First-principles data

* PbHf3 [Pm-3m, no. 221]: DFT-PBEsol volume 21.5 Å³ per atom
* Ti2Te [I4/mmm], Zr substituting for Ti, 1 in 18: DFT-HSE06 density of states within about 0.4 eV of the Fermi level 0.545 states/eV per atom
* BiCaSrKO5 [Imm2, no. 44]: DFT-r2SCAN (remark: doubtful) hole mass (harmonic mean over directions) 2.384 m_e
* In7N2P2Sb3 [R3m, no. 160], neutral vacant In site (site 5 of 7), periodic cell with 42 atoms: DFT-PBEsol density of states within about 0.4 eV of the Fermi level 0.249 states/eV per atom
* MgB2GeO6 [R-3], neutral O vacancy, 40-atom cell, from the pure elements: DFT (LDA) (remark: doubtful: it includes the strain energy of another functional's geometry) formation energy 6.12 eV
* Cu3AsSe4 [Pmn21, no. 31], neutral native Se interstitial, periodic cell with 32 atoms: DFT-PBEsol density of states within about 0.4 eV of the Fermi level 0.427 states/eV per atom
* In4GaP5 [I-4]: PET-MAD-S 1.6+D3(BJ) (machine-learned potential) formation energy -0.38 eV per atom
* Zr4TaNb3N8 [Amm2], neutral N vacancy (next to 1 Nb, 1 Ta and 4 Zr), 32-atom cell, from the pure elements: DFT-r2SCAN formation energy 3.30 eV
* VMnCuO4 [Cmcm, no. 63], Ti at the vanadium position, 1/4 substitution: DFT-r2SCAN (remark: not the ground state) calculated widest gap near the Fermi level 0.922 eV, calculated gap between filled and empty levels 0.000 eV
* Ir3HfCa2 [P63/mmc, no. 194], W at the Hf position, x_W = 25%: DFT (LDA) density of states within about 0.4 eV of the Fermi level 0.629 states/eV per atom
* YInO3 (yttrium indium oxide) [P63cm, no. 185]: SG4 calculated widest gap near the Fermi level 2.099 eV, calculated gap between filled and empty levels 2.099 eV [experiment: band gap = 3.8 eV (powder, diffuse reflectance edge)]
* wolframite-type InVO4 [P2/c], (001) surface, 7.4 Å film: DFT-PBEsol calculated smallest direct gap 1.777 eV
* ordered Ga0.75Al0.25N [I-42m, no. 121], neutral vacant Ga site (site 2 of 2), periodic cell with 32 atoms: DD-r2SCANH calculated widest gap near the Fermi level 1.823 eV, calculated gap between filled and empty levels 0.000 eV [experiment: Ga0.75Al0.25N (alloy): optical gap = 4.2 eV (film, nanostructure, 10 K, approximate absorption edge, waveguide layer in GaN quantum dot heterostructure, photoluminescence excitation)]
* GaCu2NiSc4 [R-3m, no. 166], (11-20) surface plane, 11.4 Å slab: DFT-r2SCAN density of states within about 0.2 eV of the Fermi level 0.743 states/eV per atom
* Be2HgZnTeSe3 [Cm]: MACE-MPA-0+D3(BJ) (machine-learned potential) highest zone-centre vibration of the computed cell 515.9 cm⁻¹, energy of mixing from Be2HgZnTe4 and Be2HgZnSe4 in the P3m1 structure 33.52 meV/atom
* Nb2LuYO8 [P2, no. 3], neutral vacant O site (site 4 of 4), 24-atom supercell, referenced to the pure elements: LAK (remark: doubtful: it includes the strain energy of another functional's geometry) formation energy 6.20 eV
* NbHf3N4 [R-3m, no. 166], Ta at the Nb position, 1/4 substitution: DFT-r2SCAN substitution energy 0.23 eV
* CoNiGe2 [Pmn21], (010) surface, 15.9 Å film: DFT-r2SCAN density of states within about 0.2 eV of the Fermi level 0.585 states/eV per atom
* AlGa2BAs4 [Cm, no. 8], (010) surface plane, 3.8 Å slab: DFT-PBEsol surface energy 0.56 J/m²
* Zn2Cd3Se2Te3 [R3m, no. 160], (11-20) surface plane, 4.4 Å slab: DFT-PBEsol surface energy 0.26 J/m²
* SnZrSe4 [Imm2, no. 44], freestanding sheet, thickness 1 layer: DFT-HSE06 calculated band gap 1.47 eV
* Ga2Cu4Y [I4/mmm, no. 139]: DFT-r2SCAN (remark: doubtful: two programs disagree under PBEsol) extinction coefficient at 589 nm 3.083
* B11 TiAu [P4/nmm], Y substituting for Ti, 1 in 16: DFT-PBEsol density of states within about 0.4 eV of the Fermi level 0.647 states/eV per atom
* chalcopyrite zinc tin arsenide [I-42d, no. 122], Co at the Sn position, 1/10 substitution: DFT-PBEsol substitution energy 1.44 eV